Calculated properties

According to DFT-r2SCAN, Ga1 Mg3 Pt4 (P4/mmm, No. 123) has an elastic stiffness constant C33 of 179.3 GPa, an elastic stiffness constant C44 of 80.29 GPa, a Poisson's ratio from the Hill-averaged bulk and shear moduli of 0.330, a speed of sound (longitudinal, polycrystalline) of 4.209 km s⁻¹, a v_t (polycrystal) of 2.123 km s⁻¹ and a Debye temperature derived from elastic moduli of 285.4 K. According to DFT-PBEsol, Ga2 Y3 Zn1 (I4/mmm, No. 139) (ε_biax = +3% in the (001) plane) has an average DOS within approximately ±0.4 eV of the Fermi level of 0.627 states/eV per atom, a strain energy of 11.77 meV atom⁻¹ and a mean in-plane normal stress in the tension-positive convention of 2.987 GPa. According to DFT-PBEsol, Ge1 I2 (P63mc, No. 186) has a calculated VBM–CBM gap of 1.86 eV. When Ge1 I2 (P-3m1) is measured, the band gap is 2.59 eV (optical measurement). At the DFT-HSE06 level, ordered Mg0.5Cd0.5Zn2Rh4Sn (I4/mmm, No. 139) shows a V/N of 14.6 Å³ per atom.